DFT results

Sr2SiCO6 [R32, no. 155]; GGA-PBE; unit cell dimension a: 5.475 Å; cell parameter along the c axis: 18.24 Å; crystal density: 3.275 g/cc; average distance from each atom to its closest neighbor: 1.653 Å; shortest bond length from Sr to its first coordination sphere: 2.501 Å; distance from strontium to the furthest atom in its first coordination sphere: 2.601 Å
ferric oxide [R-3c, no. 167]; GGA-PBEsol (remark: doubtful: the run may have ended in a false, metastable or unconverged electronic or spin state); unit cell dimension a: 4.729 Å; cell parameter along the c axis: 13.27 Å; crystal density: 6.191 g/cc; average distance from each atom to its closest neighbor: 1.880 Å; shortest bond length from O to its first coordination sphere: 1.880 Å; distance from oxygen to the furthest atom in its first coordination sphere: 1.950 Å; vs experiment: a = 5.035, c = 13.758 Å (corundum (alpha), hexagonal setting, literature diffraction), density 5.26 g/cm³ (α (hematite))
FePt3Ni2 [P2/m, no. 10], +1.6% biaxial strain parallel to (001); GGA-PBEsol; unit cell dimension a: 7.855 Å; unit-cell edge length b: 2.721 Å; cell parameter along the c axis: 7.981 Å; crystal density: 15.79 g/cc; average distance from each atom to its closest neighbor: 2.619 Å; shortest bond length from Pt to its first coordination sphere: 2.613 Å
LiAgCr2O4 [P6_3/mmc, no. 194]; PBE+U; unit cell dimension a: 3.057 Å; cell parameter along the c axis: 23.63 Å
Sc5AlN6 [C2/m, no. 12]; GGA-PBE; unit cell dimension a: 16.33 Å; unit-cell edge length b: 3.148 Å; cell parameter along the c axis: 5.468 Å; crystal density: 4.201 g/cc; average distance from each atom to its closest neighbor: 2.202 Å; ∠(a, c) of the conventional cell: 109.2 deg
SiSn [Cm]; GGA-PBEsol; unit cell dimension a: 13.99 Å; unit-cell edge length b: 4.215 Å; cell parameter along the c axis: 7.359 Å; crystal density: 4.564 g/cc; average distance from each atom to its closest neighbor: 2.509 Å; ∠(a, c) of the conventional cell: 100.1 deg
vesignieite BaH2Cu3V2O10 [C2/m, no. 12], +1% biaxial strain parallel to (010); GGA-PBEsol; unit cell dimension a: 10.29 Å; unit-cell edge length b: 5.904 Å; cell parameter along the c axis: 7.867 Å; crystal density: 4.705 g/cc; average distance from each atom to its closest neighbor: 1.631 Å; shortest bond length from Cu to its first coordination sphere: 1.894 Å; vs experiment: BaH2Cu3V2O10 (C2/m): a = 10.273, b = 5.907, c = 7.721 Å (powder X-ray diffraction, on the paper's own axes); unstrained BaH2Cu3V2O10 (vesignieite): density 4.682 g/cm³ (single crystal, calculated specific gravity, X-ray cell)
BeCd4Zn3Te8 [Pm, no. 6], -1% biaxial strain parallel to (100); LDA; unit cell dimension a: 7.595 Å; unit-cell edge length b: 4.276 Å; cell parameter along the c axis: 14.15 Å; crystal density: 6.057 g/cc; average distance from each atom to its closest neighbor: 2.589 Å; shortest bond length from Zn to its first coordination sphere: 2.573 Å